Computed values

r²SCAN gives F8 Li2 Pb1 Zr1 (space group I-4) an average volume per atom of 12.5 Å³ per atom.

r²SCAN predicts that Bi2 Pb5 Te10 Tl2 (space group R-3m) has an average volume per atom of 34.8 Å³ per atom.

GGA-PBE predicts that Cu2 S2 Tl1 (space group I4/mmm) has an average volume per atom of 19.8 Å³ per atom. Measurements on Cu2 S2 Tl1 (I4/mmm) find a volume of 19.09 Å³/atom (diffraction).

optB86b-vdW predicts that F1 O1 Pb1 (space group P2/c) has an average volume per atom of 16.1 Å³ per atom.

GGA-PBE predicts that Ni1 Th2 (space group I4/mcm) has an average volume per atom of 24.7 Å³ per atom.

r²SCAN predicts that hexagonal CoNiP (space group P-62m) has an average volume per atom of 10.5 Å³ per atom.

r²SCAN predicts that NaLuS2 (space group R-3m) has an average volume per atom of 21.6 Å³ per atom. Experiment gives it a volume of 21.49 Å³/atom (293 K, diffraction).

r²SCAN gives Au4 Cd2 U1 (space group I4/mmm) an average volume per atom of 20.3 Å³ per atom.

r²SCAN gives F1 Hf1 N1 (space group Pbcm) an average volume per atom of 12.5 Å³ per atom.

r2SCAN+rVV10 predicts that calcium cyanamide (CaCN2) (space group R-3m) has an average volume per atom of 14.3 Å³ per atom. Measurements on it find a volume of 14.54 Å³/atom (diffraction).

r²SCAN predicts that B1 C2 Ca1 Tm1 (space group I4mm) has an average volume per atom of 14.4 Å³ per atom.

r²SCAN gives Al6 La1 Th1 (space group P-6m2) an average volume per atom of 21.7 Å³ per atom.

r²SCAN predicts that Ir2 Si2 U1 (space group I4/mmm) has an average volume per atom of 16.5 Å³ per atom. When Ir2 Si2 U1 (P4/nmm) is measured, the volume is 16.25 Å³/atom (diffraction).

r²SCAN predicts that Ga1 Ni1 (space group P6/mmm) has an average volume per atom of 13.9 Å³ per atom. When Ga1 Ni1 (Pm-3m) is measured, the volume is 12.09 Å³/atom (diffraction).

r²SCAN predicts that AcIrInSn2 (space group P4/nmm) has an average volume per atom of 25.9 Å³ per atom.

r²SCAN gives Ag1 O8 Ta3 (space group C2/c) an average volume per atom of 12.5 Å³ per atom.

r2SCAN+rVV10 gives Al1 C1 O1 Sc1 (space group R-3m) an average volume per atom of 11.6 Å³ per atom. In the lab, it shows a volume of 11.55 Å³/atom (293 K, diffraction).

r²SCAN gives Mg3 O5 Ti2 (space group I4/mmm) an average volume per atom of 9.4 Å³ per atom.

r²SCAN gives Zr3Cu4Si4 (space group Immm) an average volume per atom of 14.9 Å³ per atom.

r²SCAN predicts that Ni2 P2 Ti1 (space group P-3m1) has an average volume per atom of 13.2 Å³ per atom.

r2SCAN+rVV10 gives B2 Mg1 O6 Pb1 (space group R-3) an average volume per atom of 10.0 Å³ per atom.

r²SCAN gives Ba2 H6 Li1 Na1 (space group Fm-3m) an average volume per atom of 13.9 Å³ per atom.

r²SCAN predicts that B2 Cs1 Ir2 (space group I4/mmm) has an average volume per atom of 20.7 Å³ per atom.

GGA-PBE predicts that Be1 Ir2 Si1 (space group Fm-3m) has an average volume per atom of 12.1 Å³ per atom.

GGA-PBEsol predicts that MgPtP (space group Pnma) has an average volume per atom of 15.7 Å³ per atom.

r²SCAN predicts that Cu3 Hf3 Sb1 Sn3 (space group R3c) has an average volume per atom of 19.2 Å³ per atom.

r2SCAN+rVV10 predicts that As1 Ca3 N1 (space group Pnma) has an average volume per atom of 21.1 Å³ per atom. As measured, it has a volume of 21.59 Å³/atom (diffraction).

r2SCAN+rVV10 gives scandium vanadate (ScVO4) (space group Cmcm) an average volume per atom of 12.8 Å³ per atom. When ScVO4 (I41/amd) is measured, the volume is 11.79 Å³/atom (296 K, diffraction).

r2SCAN+rVV10 gives Al1 Cl6 Tb1 (space group R-3) an average volume per atom of 23.6 Å³ per atom.

GGA-PBEsol gives Bi1 Br2 O2 Y1 (space group P21/m) an average volume per atom of 20.9 Å³ per atom.

r2SCAN+rVV10 gives sodium hexachlorostannate (Na2SnCl6) (space group R-3) an average volume per atom of 25.2 Å³ per atom.

r²SCAN gives pretulite (scandium phosphate) an average volume per atom of 10.5 Å³ per atom. When it is measured, the volume is 10.43 Å³/atom (diffraction).